Compound; Symmetry; System; expt.; Theory; Remark; Result
3R-MoSSe; R3m; -; -; PBE+D3(BJ); -; "unit-cell parameter a 3.216 angstrom; lattice parameter c 18.43 angstrom; D_calc 6.246 g/cm3; avg. NN distance r_NN 2.444 angstrom"
Pb2HfTiO6; Pmm2, #25; -; -; mBJ; -; calculated minimum direct band gap 3.095 eV
Fe2InO4; R-3m, #166; (0001) plane strained biaxially by +3%, remaining dimensions unchanged; -; GGA-PBEsol; -; total magnetic moment per atom 1.3 Bohr magnetons per atom
Fe2GaN; P21, #4; biaxial ε_∥ = +3%, (010) plane; -; GGA-PBEsol; -; total magnetic moment per atom 0.5 Bohr magnetons per atom
La3Sc; Imm2, #44; uniaxial strain ε = +1.2% along [010]; -; BLYP; -; V/N 36 Å³ per atom
Sn2Sb2Se5; Cm; -; -; r²SCAN; -; V/N 29 Å³ per atom
VWN2Se2; P4/mmm; +3% biaxial strain in the (001) plane, other dimensions held; -; GGA-PBE; doubtful: the average over energy may be far from the value at the Fermi level itself, and can even change the other way; "density of states within about 0.2 eV of the Fermi energy 0.585 states/eV per atom; spin polarisation in the vicinity of the Fermi level 16.64 %"
WMoSe2Te2; Pm, #6; uniaxial strain ε = -2% along [100]; -; DFT-LDA; -; calculated energy band gap 0.0 eV
Bi2As2SeTe5; -; nanosheet, fixed Bi2Sb2SeTe5 cell; -; DFT-LDA; doubtful; IP 5.2 eV
BaPbSn2O6; P4/mmm, #123; uniaxial strain ε = -1% along [110]; -; GGA-PBE; -; V/N 14 Å³ per atom
KLaHfTiO6; F-43m, #216; at a pressure of 2 GPa; -; GGA-PBEsol; -; V/N 13 Å³ per atom
In2GaAlO6; R3, #146; -; -; r²SCAN; -; harmonic average of the effective mass of holes over crystal directions 1.944 m_e
In6Se7; P21/m; at 3 GPa; In6Se7 (P21/m): a = 9.433 Å (on the paper's own axes); GGA-PBEsol; -; "unit-cell parameter a 9.219 angstrom; b 3.993 angstrom; lattice parameter c 17.01 angstrom; D_calc 6.705 g/cm3; avg. NN distance r_NN 2.694 angstrom; minimum distance from Se to its nearest neighbors 2.636 angstrom"
HfNb7C2N6; Pmm2, #25; at a pressure of 5 GPa; -; revTPSS; -; density of states within about 0.4 eV of the Fermi energy 0.430 states/eV per atom
In2GaP3; Cm, #8; ordered P1 structure; -; MACE-MPA-0 (machine-learned potential); -; ΔE_f -0.3 eV/atom
ScFeGe; P-62m; +1.6% uniaxial strain along [0001], other dimensions held; -; GGA-PBE; -; total magnetic moment per atom 0.6 Bohr magnetons per atom
V3S4Se2; P-3m1, #164; -; -; rVV10; -; total magnetic moment per atom 0.2 Bohr magnetons per atom
tetragonal zinc difluoride; -; -; highest zone-centre phonon 522 cm⁻¹ (polarized Raman scattering at room temperature); MACE-MPA-0 (machine-learned potential); without LO-TO splitting; highest phonon wavenumber at q = 0 (without LO–TO splitting) 475 cm^-1
L10 AuCu; P4/mmm; -; -; GGA-PBE; doubtful; ⟨v_F⟩ 11.12 10⁵ m/s
rubidium hexafluoronickelate(IV) (Rb2NiF6); Fm-3m, #225; biaxial ε_∥ = +1%, (001) plane; unstrained Rb2NiF6 (Fm-3m): volume 16.83 Å³/atom (diffraction); PET-OMat-S+D3(BJ) (machine-learned potential); -; V/N 17 Å³ per atom
Hf3VCN3; Amm2, #38; +3% shear deformation between [010] and [001]; -; GGA-PBE; -; "avg. NN distance r_NN 2.216 angstrom; minimum distance from V to its nearest neighbors 2.134 angstrom; distance from V to its farthest first-shell neighbor 2.303 angstrom"
Ag6BiSbSe6; R3, #146; +3% shear deformation between [11-20] and [1-100]; -; GGA-PBE; -; "avg. NN distance r_NN 2.618 angstrom; minimum distance from Ag to its nearest neighbors 2.598 angstrom; distance from Ag to its farthest first-shell neighbor 3.328 angstrom"
RuPt2NiSi2; R-3m, #166; fixed CoPt2NiSi2 cell; -; GGA-PBE; -; density of states within about 0.2 eV of the Fermi energy 0.901 states/eV per atom
GaTaC2; P63mc, #186; -; -; r²SCAN; doubtful: it includes the strain energy of another functional's geometry; ΔE_f 0.2 eV/atom